First-principles data

Within r2SCAN meta-GGA, AlBN$_{2}$ (space group P$\bar{4}$m2, no. 115) (biaxial ε$_{∥}$ = -1%, (001) plane) (remark: without LO-TO splitting) is found to have a highest zone-center phonon of 1104 cm⁻¹.

Within DFT (PBEsol), RuSeZr (space group F$\bar{4}$3m, no. 216) is found to have a density of states within about 0.2 eV of the Fermi level of 0.126 states/eV per atom, a shear modulus (Hill average) of 55.06 GPa, a Young's modulus (Hill average) of 148.0 GPa, an elastic constant C11 of 227.1 GPa, an elastic constant C12 of 124.2 GPa and an elastic constant C44 of 57.61 GPa.

Cu$_{2}$SnY (space group I4/mmm, no. 139) (keeping the YRh$_{2}$Sn lattice) was studied in r²SCAN+SOC, where its density of states within about 0.2 eV of the Fermi level equals 0.320 states/eV per atom and its mean Fermi velocity equals 7.553 10⁵ m/s.

Within TASK, Ba2PdCu (space group R3m) is found to have a density of states within about 0.2 eV of the Fermi level of 0.736 states/eV per atom.

B$_{2}$C$_{2}$Mg (space group Pnnm, no. 58) was studied in HSE06 hybrid DFT, where its calculated band gap equals 2.2 eV.

Cl$_{6}$KMgRh (space group P312, no. 149) was studied in r2SCAN meta-GGA, where its density equals 2.625 g/cm³, its mean distance to the nearest neighbour equals 2.458 Å, its lattice constant a equals 6.279 Å, its lattice constant c equals 7.022 Å and its mean distance from the K site to its 6 nearest neighbours equals 3.133 Å.

Within HSE06 hybrid DFT, ZnO2 (space group Pa-3) (+3% biaxial strain in the (001) plane, other dimensions held) is found to have a lowest optical phonon at the zone centre (negative if imaginary) of 123.9 cm⁻¹.

As measured, unstrained CdGa2Se4 (I-4) has an electronic permittivity of 6.7 (in the basal plane). Within r2SCAN meta-GGA, CdGa2Se4 (space group P-42m) (on the lattice of CdGa2S4) is found to have a lowest optical phonon at the zone centre (negative if imaginary) of 50.68 cm⁻¹, a mean electronic relative permittivity of 6.938, a long-wavelength refractive index (mean over directions) of 2.634 and a birefringence (extraordinary less ordinary index) of -0.032.

Within DFT (PBEsol), CMoNZr$_{2}$ (space group C2, no. 5) is found to have an elastic Debye temperature of 564.9 K.

Within r2SCAN meta-GGA, Hf$_{2}$InMo (space group P4/mmm, no. 123) is found to have a lattice constant a of 3.450 Å, a lattice constant c of 6.709 Å, a density of 11.81 g/cm³ and a mean distance to the nearest neighbour of 2.914 Å.

HfSe$_{2}$Te$_{2}$Ti (space group P2/m, no. 10) (+2% [010] uniaxial strain) was studied in r²SCAN+D3(BJ), where its lowest optical phonon at the zone centre (negative if imaginary) equals -90.79 cm⁻¹.

Measurements on unstrained KO3Ta (Pm-3m) find a smallest direct gap of 4.15 eV (295 K, spectroscopic ellipsometry). Within rev-vdW-DF2, cubic KO$_{3}$Ta (strained +3.6% in shear between [001] and [110]) is found to have a calculated smallest direct gap of 2.610 eV.

Within DFT-LDA, HgPb$_{2}$Sn$_{2}$Te$_{5}$ (space group Cm, no. 8) (remark: doubtful: it includes the strain energy of another functional's geometry) is found to have a formation energy of -0.2 eV per atom.

PbSSeZn (space group P6$_{3}$mc, no. 186) was studied in AK13, where its calculated smallest direct gap equals 2.734 eV.

AlAs$_{2}$Y (space group P3m1, no. 156) was studied in DFT (PBEsol), where its formation energy equals -0.6 eV per atom.

CoPtSi$_{2}$ (space group Pmn2$_{1}$, no. 31) was studied in SevenNet-l3i5 (machine-learned potential), where its formation energy equals -0.6 eV per atom.